With r2SCAN+rVV10, we obtain for TiGeTe (space group P4/nmm) a cell volume per atom of 19.2 Å^3/atom.
Calculations on RhPdAl₂ (space group Fm3̄m) with DFT (r2SCAN) yield a cell volume per atom of 13.7 Å^3/atom.
With hybrid DFT (HSE06), we obtain for K₂ZnSiS₄ (space group Fddd) a cell volume per atom of 27.5 Å^3/atom.
Calculations on SnSbSe2F (space group C2/m) with HSE06+D3 yield a cell volume per atom of 23.0 Å^3/atom.
Calculations on cubic perovskite barium zirconate with HSEsol yield a cell volume per atom of 14.4 Å^3/atom. When it is measured, the volume is 14.73 Å³/atom (diffraction).
With r2SCAN+rVV10, we obtain for NaYZn2Te4 (space group P-3m1) a cell volume per atom of 29.9 Å^3/atom.
With DFT (r2SCAN), we obtain for CdGeSb₂Te₄I₂ (space group P3̄m1) a cell volume per atom of 34.3 Å^3/atom.
With r2SCAN+rVV10, we obtain for SnBiPS (space group Pmn2₁) a cell volume per atom of 26.0 Å^3/atom.
Calculations on MgBe3 (space group Pm-3m) with DFT (PBEsol) yield a cell volume per atom of 11.2 Å^3/atom.
Calculations on CuGeSi₃ (space group P3̄m1) with SCAN yield a cell volume per atom of 18.5 Å^3/atom.
With DFT (r2SCAN), we obtain for CdAsP (space group P4₁22) a cell volume per atom of 23.9 Å^3/atom.
With r2SCAN+rVV10, we obtain for CsSmCdTe₃ (space group Cmcm) a cell volume per atom of 37.9 Å^3/atom. Experiment gives it a volume of 37.87 Å³/atom (293 K, diffraction).
With DFT (r2SCAN), we obtain for Ti₂NbAg₄Au₂In (space group P4/mmm) a cell volume per atom of 17.7 Å^3/atom.
Calculations on YNi2Cu2Zn (space group Cmmm) with DFT (r2SCAN) yield a cell volume per atom of 14.3 Å^3/atom.
Calculations on LaIrB (space group P2₁/c) with DFT (PBEsol) yield a cell volume per atom of 18.7 Å^3/atom.
With r2SCAN+rVV10, we obtain for NOF3 (space group Pa-3) a cell volume per atom of 12.3 Å^3/atom.
With hybrid DFT (HSE06), we obtain for Cu₄TiSe₄ (space group R3m) a cell volume per atom of 20.7 Å^3/atom.
Calculations on Sr₄CdSi (space group P2₁/m) with DFT (r2SCAN) yield a cell volume per atom of 36.5 Å^3/atom.
With DFT (r2SCAN), we obtain for cesium metagermanate (space group C2/m) a cell volume per atom of 22.3 Å^3/atom. When Cs2GeO3 (P21/c) is measured, the volume is 22.51 Å³/atom (diffraction).
Calculations on Sr₂AlGeO₆ (space group Fm3̄m) with DFT (r2SCAN) yield a cell volume per atom of 11.0 Å^3/atom.
With HSE06+D3, we obtain for InSnAsSe (space group R3m) a cell volume per atom of 29.3 Å^3/atom.
Calculations on Ni₉O₁₄ (space group R3) with r2SCAN+U yield a cell volume per atom of 9.1 Å^3/atom.
With r2SCAN+rVV10, we obtain for Sr₂BiCoTi₂O₉ (space group P3̄m1) a cell volume per atom of 11.3 Å^3/atom.
With r2SCAN+rVV10, we obtain for CsGdS2 (space group P63/mmc) a cell volume per atom of 29.2 Å^3/atom. Experimentally, CsGdS2 (P63/mmc) has a volume of 29.35 Å³/atom (293 K, diffraction).
With vdW-DF-cx, we obtain for ordered W₀.₇₅Mo₀.₂₅Se₂ (space group P6̄m2) a cell volume per atom of 20.1 Å^3/atom.
With r2SCAN+U, we obtain for Ba4SrFeSb2O12 (space group Aea2) a cell volume per atom of 14.8 Å^3/atom.
With r2SCAN+U, we obtain for bixbyite titanium(III) oxide (space group Ia3̄) a cell volume per atom of 11.1 Å^3/atom. In the lab, Ti2O3 (R-3c) shows a volume of 10.44 Å³/atom (diffraction).
With DFT (r2SCAN), we obtain for Sc₄TaN₅ (space group I4/m) a cell volume per atom of 11.0 Å^3/atom.
Calculations on MgZn4Te5 (space group I-4) with HSEsol yield a cell volume per atom of 28.9 Å^3/atom.
Calculations on phosphoryl fluoride (space group P3̄m1) with r2SCAN+rVV10 yield a cell volume per atom of 13.9 Å^3/atom.
Calculations on KSbSeS (space group P1) with r2SCAN+rVV10 yield a cell volume per atom of 29.8 Å^3/atom.
With r2SCAN+rVV10, we obtain for C17H50Br (space group P1) a cell volume per atom of 9.0 Å^3/atom.